Computed values

Within DD-PBE0, C4H10O [P1] is found to have a calculated smallest direct gap of 10.10 eV.
As measured, unstrained Ga2O3 (β, C2/m) has a smallest direct gap of 4.9 eV (ARPES). Within GW (G0W0 from r2SCAN), Ga2O3 [Cmcm] (on the lattice of Al2O3) is found to have a calculated smallest direct gap of 5.208 eV.
Within HSE06+D3(BJ), Zr$_{3}$Se$_{5}$Te [R3] is found to have a calculated smallest direct gap of 1.514 eV.
When Sr2SnO4 (Cmce) is measured, the optical gap is 4.6 eV (roughly, at an unstated temperature, by optical absorption). strontium orthostannate [P4$_{2}$/ncm] was studied in PBEsol0, where its calculated smallest direct gap equals 5.250 eV and its median optical excitation energy equals 11.36 eV.
K4WO5 [I4] (+2% biaxial strain in the (110) plane, other dimensions held) was studied in PBEsol, where its calculated smallest direct gap equals 3.200 eV.
In experiments on unstrained CdSiAs2 (I-42d), the band gap is 1.55 eV. chalcopyrite cadmium silicon arsenide (+2% uniaxial strain along [001], other dimensions held) was studied in BLYP, where its calculated smallest direct gap equals 0.504 eV.
tristrontium tungstate [Fm$\bar{3}$m] (at 3 GPa) was studied in r2SCAN+rVV10, where its calculated smallest direct gap equals 3.212 eV.
Within B1WC, PNO$_{2}$F$_{6}$ [C2/m] (+2% biaxial strain in the (001) plane, other dimensions held) is found to have a calculated smallest direct gap of 5.345 eV.
Within rev-vdW-DF2, α-NbO2 [I41/a] is found to have a calculated smallest direct gap of 0.542 eV.
Within GW (G0W0 from HSE06), NaCaLaBr$_{6}$ [P3] is found to have a calculated smallest direct gap of 6.519 eV.
C6H6BIO2 [P-1] (at 1.5 GPa) was studied in HSE06+D3, where its calculated smallest direct gap equals 4.196 eV.
Within B1WC, ZrSiS$_{4}$ [I4$_{1}$/amd] is found to have a calculated smallest direct gap of 2.754 eV.
Within M06-HF, antifluorite dimagnesium carbide (+2% uniaxial strain along [111], other dimensions held) is found to have a calculated smallest direct gap of 5.982 eV.
Within HSE06+D3, InSb3S2Te4 [Pm] (-1% biaxial strain in the (001) plane) is found to have a calculated smallest direct gap of 1.044 eV, a total energy per atom referenced to zero strain of 1.475 meV per atom and an average in-plane stress (σ$_{xx}$ + σ$_{yy}$)/2 (tensile > 0) of -0.760 GPa.
C$_{5}$H$_{6}$N$_{2}$O$_{5}$ [P$\bar{1}$] (+2.4% biaxial strain in the (001) plane, other dimensions held) was studied in HSE06+D3(BJ), where its calculated smallest direct gap equals 3.771 eV and its reciprocal of the direction-averaged inverse hole effective mass equals 2.184 m_e.
Al$_{8}$N$_{7}$As [Fmm2] was studied in GW (G0W0 from r2SCAN), where its calculated smallest direct gap equals 2.200 eV.
B7N3P3As [Imm2] was studied in HSE06, where its calculated smallest direct gap equals 1.204 eV.
Within PBEsol, HgSnSe [R3m] (remark: doubtful) is found to have a calculated smallest direct gap of 1.252 eV.
Within SCAN0, Sr$_{3}$Mg$_{2}$Ag$_{2}$Bi$_{4}$ [P$\bar{3}$m1] (-2.4% biaxial strain in the (0001) plane) is found to have a calculated smallest direct gap of 0.948 eV.
C$_{18}$H$_{14}$O$_{2}$Se$_{2}$ [P$\bar{1}$] was studied in r2SCAN+D3(BJ), where its calculated smallest direct gap equals 1.101 eV.
Within RS-DDH, CsAlSe$_{2}$ [C2/c] is found to have a calculated smallest direct gap of 4.501 eV.
Within HSE06+D3, SbAs3Se6 [P21/m] (+0.8% uniaxial strain along [100]) is found to have a calculated smallest direct gap of 1.164 eV, a total energy per atom referenced to zero strain of 0.111 meV per atom and an applied uniaxial stress (σ > 0 for tension) of 0.183 GPa.
Within HSE06, Ga3AlBN5 [R3m] is found to have a calculated smallest direct gap of 3.848 eV.
Within r2SCAN, CsRbK2Pt2Te4 [C2] (+1% biaxial strain in the (010) plane, other dimensions held) is found to have a calculated smallest direct gap of 1.502 eV.